Task: estimate the r2SCAN+rVV10 result for pyrope garnet Mg3Al2Si3O12.
Answer: a-axis length 11.423 Å
In experiments on it, a = 11.452 Å (293 K, diffraction).

Task: estimate the rev-vdW-DF2 result for KYbSiS4 (P21).
Answer: spin magnetic moment of Yb 0.55 Bohr magnetons

Q: What does revPBE give for B19 TiPd (Pmma)?
A: The magnetic moment per atom is 0.00 μB per atom.

Task: estimate the PBE0 result for HoN (Fm-3m).
Answer: ΔHf -1.87 eV atom⁻¹
Experimentally, it has a formation enthalpy of -356 kJ/mol (rock salt).

Task: estimate the PBE result for α-Bi2O2(SeO3).
Answer: calculated smallest direct band-gap energy Eg,dir 3.04 eV

Q: What does PBEsol give for tetragonal LaCuOTe (#129)?
A: The a-axis length is 4.134 Å and the c lattice constant is 9.175 Å.
As measured, LaCuOTe (P4/nmm) has a = 4.178 Å (single crystal, 153 K, single-crystal X-ray diffraction).

Q: What does LAK give for AlB2-type TaB2 (#191)?
A: The longitudinal sound speed cl is 6.91 km/s, the S-wave velocity VS is 4.07 km/s and the Debye temperature is 636 K.
Experimentally, it has a Debye temperature of 452 K (calorimetric, low-temperature heat capacity).

Q: What does HSEsol give for otavite (CdCO3)?
A: The ΔHf is -1.47 eV atom⁻¹.
In the lab, CdCO3 (R-3c) shows a formation enthalpy of -1.55 eV/atom (G0_1, 298 K).